First-principles data

Q: What does r2SCAN give for KAuC2 (P42/mmc) (-2.4% biaxial strain in the (001) plane) (remark: without LO-TO splitting)?
A: The maximum zone-center phonon frequency (no LO-TO splitting) is 2143 cm^-1.
Measurements on unstrained KAuC2 (P4/mmm) find a highest zone-centre phonon of 1997 cm⁻¹ (powder, Raman).

Q: What does r2SCAN give for TaSi2C3 (P3m1)?
A: The formation energy from the elements is -0.10 eV/atom.

Q: What does PET-OMat-S (machine-learned potential) give for ZrTaW2Si2 (Fmm2)?
A: The VRH shear modulus G is 102.2 GPa, the Young's modulus (Voigt–Reuss–Hill average) is 264.5 GPa, the Hill-averaged Poisson ratio is 0.294, the longitudinal acoustic velocity (polycrystalline average) is 5.386 km s⁻¹, the speed of sound (shear waves, polycrystal) is 2.907 km s⁻¹ and the Debye temperature from elastic wave velocities is 383.9 K.

Q: What does PBEsol give for LiZnP (lithium zinc phosphide) (P6₃mc) (remark: without LO-TO splitting)?
A: The maximum zone-center phonon frequency (no LO-TO splitting) is 347 cm^-1.
Measurements on LiZnP (F-43m) find a highest zone-centre phonon of 363 cm⁻¹ (Raman scattering).

Task: estimate the HISS result for Cu6AuAl (P-6m2).
Answer: calculated band gap E_g 0.00 eV

Task: estimate the HSE06 result for Pt5Mg (P4/mmm).
Answer: calculated band gap E_g 0.00 eV

Q: What does r2SCAN give for La₂MgY (Pmmm)?
A: The formation energy from the elements is -0.01 eV/atom.

Q: What does HSE06 give for BaO₆SrTe₂ (R3̄)?
A: The lowest optical-branch frequency at the BZ center (negative for an imaginary mode) is 64.80 cm^-1.